Computed values

Compound; Space group; Case; Theory; Remark; Maximum zone-center phonon frequency (no LO-TO splitting) [cm^-1]; expt.
wurtzite ZnS; P63mc; at 10 GPa; DFT-PBEsol; without LO-TO splitting; 390; ZnS (F-43m) at ambient pressure: highest zone-centre phonon 278 cm⁻¹ (at 16 K, by Raman scattering)
gamma-magnesium orthosilicate; -; -; DFT-PBEsol; without LO-TO splitting; 810; highest zone-centre phonon 834 cm⁻¹ (Raman)
hexagonal Na3P; P63/mmc; -; PET-MAD-S 1.6 (machine-learned potential); without LO-TO splitting; 241; -
perovskite potassium magnesium trifluoride; -; -; DFT-PBEsol; without LO-TO splitting; 469; highest zone-centre phonon 456.7 cm⁻¹ (single crystal, infrared reflectivity at room temperature)